compound & symmetry & case & functional & remark & calculated band gap [eV] & experiment \\
\hline
Sn3C & P-3m1 & - & LDA & - & 0.00 & - \\
SnSi5C6 & Cm & -3.6% biaxial strain in the (001) plane, other dimensions held & r²SCAN & - & 2.14 & - \\
VCrSe2 & C2/m & -2.4% uniaxial strain along [010] & GGA-PBE & - & 0.00 & - \\
BiPtCa & #187 & at 2 gigapascals & GGA-PBEsol & - & 0.00 & - \\
Hg3Mg3As2P & #174 & - & r²SCAN & - & 0.00 & - \\
aluminum nitride & - & ε_[11-20] = +2%, uniaxial & r²SCAN & - & 4.78 & unstrained AlN (wurtzite, P63mc): band gap 6.2 eV (298 K) \\
monoclinic hafnia & #14 & ε_[010] = -1.5%, uniaxial & GGA-PBE & - & 4.08 & unstrained HfO2 (monoclinic, P21/c): band gap 5.7 eV \\
alpha-Si3N4 & P31c & -1.5% biaxial strain in the (0001) plane & HSE06@PBE & - & 6.42 & unstrained Si3N4 (P31c): optical gap 5.6 eV (powder, diffuse reflectance edge) \\
Cd2AsI & #156 & - & B3LYP & - & 0.86 & - \\
ordered Mo0.75W0.25Se2 & #25 & (010) in-plane biaxial strain of -1.5% & PBE0 & - & 2.00 & - \\
ordered ZnSe0.5Te0.5 & #156 & - & GGA-PBE & - & 0.44 & ZnSe0.5Te0.5 (alloy, F-43m): band gap 2.12 eV \\
NbTaO5 & #31 & (010) in-plane biaxial strain of +1.5% & GGA-PBEsol & - & 1.87 & - \\
Ru4GeSi3 & R3 & -1.5% uniaxial strain along [0001] & HSE06@PBE & doubtful: the step to a band edge, which was taken from another method's bands, may not hold here & 0.27 & - \\
Al3P2As & P3m1 & - & PW91 & - & 1.34 & - \\
CuTe2I & #14 & sheared by +6.75% between the [001] and [010] axes & HSE & - & 1.40 & unstrained CuTe2I (P21/c): optical gap 1.2 eV (single crystal, 298 K, spectral reflectance) \\
MgSnO2 & P4mm & - & r2SCAN+rVV10 & - & 1.68 & - \\